First-principles data

| Crystal | Space group | Case | experimental value | Method | Remark | Volume per atom [Å³ per atom] |
|---|---|---|---|---|---|---|
| ZnGeAsP | I2$_1$2$_1$2$_1$ | 1 + 1 superlattice | - | CHGNet 0.3.0 (machine-learned potential) | - | 22 |
| In$_3$AlAs$_2$P$_2$ | Pmm2 | 2 + 2 superlattice | - | MACE-MPA-0+D3(BJ) (machine-learned potential) | - | 26 |
| ScInN$_2$ | P3m1 | 1 + 1 superlattice | - | GGA-PBEsol | - | 15 |
| AlN | F-43m | - | AlN (P63mc): volume = 10.43 Å³/atom (diffraction) | GGA-PBEsol | - | 10 |
| FeNiB$_2$ | Pmc2$_1$ | 1 + 1 superlattice | - | MACE-MPA-0 (machine-learned potential) | - | 8 |
| InGaSb$_2$ | P3m1 | 3 + 3 superlattice | - | r²SCAN | - | 32 |
| TaVCN | P3m1 | - | - | GGA-PBEsol | - | 10 |
| fcc scandium | - | - | volume = 23.41 Å³/atom (diffraction) | DFT-LDA | - | 22 |
| Al$_2$Ga$_2$P$_2$AsSb | Cm | 4 + 4 superlattice | - | GFN1-xTB (tight binding) | - | 23 |
| PdNiSe$_4$ | P2/m | - | - | GGA-PBEsol | - | 18 |
| CdHgAs$_4$ | P222$_1$ | 2 + 2 superlattice | - | r²SCAN | - | 26 |
| Ga$_3$AlN$_2$Sb$_2$ | Cm | - | - | GGA-PBEsol | - | 18 |
| titanium mononitride | - | - | volume = 9.51 Å³/atom (diffraction) | GGA-PBE | - | 10 |
| W$_3$Re | P2/m | - | - | PW91 | - | 16 |
| C15 MgZn$_2$ | Fd-3m | - | MgZn2 (P63/mmc): volume = 16.23 Å³/atom (diffraction) | PET-MAD-S 1.6 (machine-learned potential) | - | 16 |
| HfTiSi$_2$O$_8$ | Cmmm | 2 + 2 superlattice | - | SevenNet-0 (machine-learned potential) | - | 10 |
| CoNiAgCuSn$_4$ | P2/m | 1 + 1 superlattice | - | PET-OMat-S (machine-learned potential) | - | 19 |
| Ba$_4$TeSe$_3$ | Pm-3m | - | - | PET-OMat-S (machine-learned potential) | - | 39 |
| bcc vanadium | - | - | volume = 13.86 Å³/atom (diffraction) | PET-MAD-S 1.6 (machine-learned potential) | - | 13 |
| HfNbSi2C4 | P3m1 | 2 + 2 superlattice | - | GGA-PBEsol | - | 13 |
| KNaTaNbO$_6$ | R3 | 2 + 2 superlattice | - | BLYP | doubtful | 13 |
| TaMoW$_6$ | R-3m | 1 + 1 superlattice | - | PET-OMAD-S (machine-learned potential) | - | 16 |
| WMoSeSTe2 | P3m1 | 1 + 1 superlattice | - | PET-MAD-S 1.6+D3(BJ) (machine-learned potential) | - | 22 |
| HfZrSeSTe$_2$ | Pm | 2 + 2 superlattice | - | DFT-LDA | - | 25 |